First-principles data

tetragonal Br1 Cl1 Cs2 (P4/mmm, #123) by PET-OMat-S (machine-learned potential) => volume 39.9 Å³/atom
rhombohedral In2 Se1 Te1 (R3m, #160), two-dimensional structure, thickness of 2 layers by PBE+D4 => cleaving energy 0.32 J m⁻²
orthorhombic Cd3 Se1 Te2 (Imm2, #44), Sb_Te, x_Sb = 25% by PBEsol+D3(BJ) => theoretical HOMO-LUMO gap 0.000 eV
monoclinic Al1 B3 In2 N6 (Cm, #8) by PBEsol => ρ 4.848 g/cm³, average nearest-neighbor distance 1.620 Å, length of lattice vector a 6.230 Å, cell parameter along the b axis 8.290 Å, c 5.117 Å, angle between the a and c axes of the conventional cell 104.8 °
rhombohedral B2 Lu1 S6 Sc1 (R-3, #148), Y_Lu, 1 out of 4 by HSE03 => theoretical largest gap near EF 2.458 eV, theoretical HOMO-LUMO gap 2.458 eV
SnSb2Se2Te2 (R3m), Li substituting for Sn, 1 in 4 by r2SCAN => theoretical largest gap near EF 0.239 eV, theoretical HOMO-LUMO gap 0.000 eV
β-germanium(IV) nitride (P63/m, #176) by HSE06@PBE => theoretical electronic band gap 3.63 eV
(110) tetragonal chromium disilicide surface (I4/mmm, #139), 13.1 Å thick layer by PBEsol (remark: doubtful) => DOS within ~0.2 eV of EF 0.573 states/eV per atom
InCu3O2 (R-3m), (0001) surface, 9.7 Å film by r2SCAN => E_vac − E_CBM 4.41 eV
(110) cubic Al1 Lu1 Ni1 Re1 surface (F-43m, #216), 6.7 Å thick layer by PBE+rVV10L (remark: doubtful: it includes the strain energy of another functional's geometry) => surface formation energy 1.69 J m⁻²
zinc-blende cadmium(II) telluride by PBE+D3 => polycrystalline longitudinal sound velocity 3.163 km s⁻¹, vt (polycrystal) 1.494 km s⁻¹, Debye temperature ΘD from the average sound velocity 152.9 K; vs lab value: longitudinal speed of sound = 3.4 km/s (zincblende, 300 K), transverse speed of sound = 1.7 km/s (zincblende, 300 K), Debye temperature = 160.8 K (from elastic constants, limit T to 0 K)
CdI2-type platinum(IV) selenide, two-dimensional structure, thickness of 3 layers by PBE+D3(BJ) (remark: doubtful) => DOS within ~0.2 eV of EF 0.173 states/eV per atom
W2MoSi6 (C222) by HSE06 => theoretical min. direct gap 1.047 eV
2H-tantalum(IV) sulfide, two-dimensional structure, number of layers: 1 by PBE => work function Φ 6.00 eV; vs lab value: TaS2 (P63/mmc): work function = 5.6 eV
monoclinic S2 Se2 Ta1 Zr1 (Pm, #6), two-dimensional structure, thickness of 2 layers by LDA (remark: doubtful) => work function Φ 5.42 eV
purple plague (AuAl2) (Fm-3m, #225), Cu_Au, 1 out of 16 by r²SCAN+D3(BJ) (remark: doubtful) => DOS within ~0.4 eV of EF 0.319 states/eV per atom
(001) rock-salt indium(III) nitride surface, 7.1 Å thick layer by PW91 => DOS within ~0.2 eV of EF 0.148 states/eV per atom
Sn2Si6Ge5C3 (C2) by MACE-MPA-0 (machine-learned potential) (remark: doubtful: it relaxed to a cell whose proportions differ from the given one's by over 8%) => K0 79 GPa
trigonal Al1 Ga3 N3 P1 (P3m1, #156), Cd_Ga (site 3 of 3), 1 out of 12 by PBEsol => substitution energy E_sub 1.10 eV
CdCl2 (R-3m), sheet, 1 layer by PBE+D3(BJ) => ionization potential 7.98 eV
Zn2SSe (P3m1) by HSE06@PBE => theoretical electronic band gap 2.79 eV
orthorhombic antimony(III) selenide (Pnma, #62), Se_Sb^{0} (6-fold site), 40 atoms per supercell by PBE+D3(BJ) (remark: doubtful) => total spin moment ms of the cell 0.428 μB, largest local spin magnetic moment μ_spin 0.095 μB
Al5PAs3Sb (Imm2), (010) surface, 6.1 Å film by PBE => average nearest-neighbor distance 2.465 Å, film thickness t from the outermost nuclear positions 4.926 Å, shortest nearest-neighbor distance 2.373 Å
(010) orthorhombic molybdenum hemicarbide surface (Pbcn, #60), 12.0 Å thick layer by LDA => DOS within ~0.2 eV of EF 0.623 states/eV per atom